First-principles data

According to GGA-PBE, a 2D sheet of ScSbSeTe2 (remark: doubtful) has an electron effective mass of 0.30 electron masses.
At the r²SCAN level, zircon-type BTaO4 shows a density of 8.003 g/cm³, a mean distance to the nearest neighbour of 1.564 Å, a lattice constant a of 6.223 Å, a lattice constant c of 5.482 Å and a mean distance from the Ta site to its 8 nearest neighbours of 2.070 Å. Experiment gives BTaO4 (I41/amd) a density of 7.86 g/cm³ (behierite) and a = 6.213, c = 5.486 Å (diffraction).
According to GGA-PBE, Cu5In3O4 (space group C2/m) (P = 5 GPa) has a volume of 15.3 Å³ per atom.
At the TPSS level, ZrHfGe2O8 (space group P2) shows a computed smallest direct gap of 3.305 eV.
At the GGA-PBE level, spinel nickel thioindate shows a density of states within about 0.4 eV of the Fermi level of 0.596 states/eV per atom, a spin polarisation near the Fermi level of -53.05 % and a largest spin moment on one atom of 1.134 μB.
At the DFT-LDA level, Ta4NbC5 (space group I4/mmm) shows a density of states within about 0.2 eV of the Fermi level of 0.328 states/eV per atom.
At the GGA-PBE level, In4La3Li (space group I4mm) shows a volume of 29.7 Å³ per atom.
According to PET-OMat-S+D3(BJ) (machine-learned potential), rutile-type zirconium(IV) oxide (space group P4_2/mnm) (biaxial ε∥ = +1.2%, (100) plane) has a volume of 13.0 Å³ per atom. In the lab, unstrained ZrO2 (P21/c) shows a volume of 11.72 Å³/atom (diffraction).
At the PET-OMAD-S (machine-learned potential) level, GaCuRu (space group I4mm) shows an elastic constant C44 of 84.71 GPa and a Poisson's ratio (Hill average) of 0.383.
According to revPBE, hafnium indium carbide (space group P6_3/mmc) (with the lattice vectors of Nb2InC) has a density of states within about 0.2 eV of the Fermi level of 0.260 states/eV per atom.
According to GGA-PBEsol, AlGa5Sb6 (space group Cm) has a volume of 28.7 Å³ per atom.
According to B3LYP, yttrium orthoniobate (space group P-4m2) has a computed smallest direct gap of 3.802 eV. In the lab, YNbO4 (C2/c) shows a band gap of 4.1 eV (powder, absorption edge and luminescence excitation).
At the r²SCAN level, Hf3ZrO8 (space group Amm2) (+1.6% biaxial strain in the (100) plane) shows an energy relative to the unstrained cell of 4.577 meV/atom and a mean in-plane stress, positive in tension of 4.335 GPa.
According to PBE+U, monoclinic NiMnLa2O6 has a lattice constant a of 5.538 Å, a lattice constant b of 5.554 Å, a lattice constant c of 9.574 Å and a β of the conventional cell of 125.2 °. Measurements on it find a = 5.464, b = 5.512 Å (powder X-ray diffraction, on the paper's own axes).
According to rev-vdW-DF2, SrSnCO (space group P3m1) (remark: without LO-TO splitting) has a highest zone-center phonon of 502 cm⁻¹.
At the RPBE level, C15 TaV2 (space group Fd-3m) shows a density of states at the Fermi level of 1.918 states/eV per atom.